[SevenNet-l3i5 (machine-learned potential)] ordered Mg0.75Zn0.25O [No. 166], under an applied pressure of 6 GPa: volume = 9 Å³ per atom
[PBE+D3(BJ)] CdO2Sn [No. 129]: volume = 16 Å³ per atom
[PBEsol] N3NaSi2 [No. 36], under uniaxial strain of -2.4% in the [010] direction: volume = 10 Å³ per atom [experimental value: unstrained N3NaSi2 (Cmc21): volume = 10.59 Å³/atom (293 K, diffraction)]
[MEAM (force field)] L12 MnNi3, under uniaxial strain of -1% in the [111] direction: volume = 11 Å³ per atom [experimental value: unstrained MnNi3 (Pm-3m): volume = 11.60 Å³/atom (diffraction)]
[PBEsol] Pb2TiRuO6 [I4/m], +0.8% uniaxial strain along [001]: volume = 12 Å³ per atom
[PET-OMat-S (machine-learned potential)] Co2NiPt [No. 65], under uniaxial strain of -1.5% in the [001] direction: volume = 12 Å³ per atom
[PET-OMat-S (machine-learned potential)] Bi2GeSe2Te2 [No. 119], under an applied pressure of 2 GPa: volume = 30 Å³ per atom
[PET-OMAD-S+D3(BJ) (machine-learned potential)] Ge3Si3N8 [Pm], +1.5% uniaxial strain along [100]: volume = 11 Å³ per atom
[MACE-MPA-0 (machine-learned potential)] BiNaPtRh [No. 216]: volume = 18 Å³ per atom
[PET-MAD-S 1.6 (machine-learned potential)] CHfN6Zr6 [No. 8], -1.5% (100) biaxial strain: volume = 12 Å³ per atom
[revPBE+D3] hexagonal Rb3Sb, under uniaxial strain of -3% in the [1-100] direction: volume = 51 Å³ per atom
[PET-OMAD-S (machine-learned potential)] BInP2 [No. 160], +2.4% (0001) biaxial strain: volume = 18 Å³ per atom
[LDA] ordered Mg0.5Zn0.5O [No. 156], under uniaxial strain of +0.8% in the [0001] direction: volume = 12 Å³ per atom
[optB88-vdW] Sn4SSe3 [Pmm2]: volume = 27 Å³ per atom
[PBE] Ba2O6PbSn [No. 123], +1.5% (001) biaxial strain: volume = 16 Å³ per atom
[PBE] ordered Li3P0.5As0.5 [No. 187]: volume = 15 Å³ per atom
[r2SCAN] NiO4W [No. 13], under uniaxial strain of +1% in the [100] direction (remark: not the ground state): volume = 11 Å³ per atom [experimental value: unstrained NiO4W (P2/c): volume = 10.65 Å³/atom (diffraction)]
[PBE] AlAs2Ga2P [No. 44], +0.5% (001) biaxial strain: volume = 23 Å³ per atom
[PBEsol] ordered Cd0.75Zn0.25Te [No. 215]: volume = 33 Å³ per atom
[WC] ordered Ge0.5Si0.5O2 [No. 82]: volume = 15 Å³ per atom
[PET-MAD-S 1.6+D3(BJ) (machine-learned potential)] 21R-CSi [No. 160]: volume = 10 Å³ per atom [experimental value: CSi (P3m1): volume = 10.35 Å³/atom (diffraction)]
[LDA] ordered Hg0.5Zn0.5S [No. 160], under an applied pressure of 2 GPa: volume = 21 Å³ per atom
[LAK] bcc Fe [Im-3m] (remark: doubtful): volume = 13 Å³ per atom [experimental value: volume = 11.76 Å³/atom (298 K, diffraction)]
[r2SCAN+D3(BJ)] zincblende CdTe, under uniaxial strain of +1% in the [111] direction: volume = 34 Å³ per atom [experimental value: unstrained CdTe (F-43m): volume = 34.01 Å³/atom (diffraction)]
[SevenNet-0 (machine-learned potential)] O5Ta2 [No. 59]: volume = 14 Å³ per atom [experimental value: O5Ta2 (Pmmm): volume = 12.73 Å³/atom (diffraction)]
[PET-MAD-S 1.6 (machine-learned potential)] C2Y [No. 191]: volume = 11 Å³ per atom [experimental value: C2Y (I4/mmm): volume = 13.95 Å³/atom (diffraction)]
[EAM (force field)] CuNi [No. 141], +1.5% (001) biaxial strain: volume = 12 Å³ per atom
[optB88-vdW] body-centered cubic Ru: volume = 14 Å³ per atom [experimental value: Ru (P63/mmc): volume = 13.57 Å³/atom (diffraction)]
[PBE] Ga2NdNi3 [No. 189]: volume = 16 Å³ per atom
[r2SCAN] 2H-SZn: volume = 20 Å³ per atom [experimental value: volume = 19.81 Å³/atom (diffraction)]
[GFN1-xTB (tight binding)] ordered Ge0.5Si0.5C [No. 160], -0.5% (11-20) biaxial strain: volume = 12 Å³ per atom
[PBEsol] As3Cr2Hg4I3 [No. 6]: volume = 30 Å³ per atom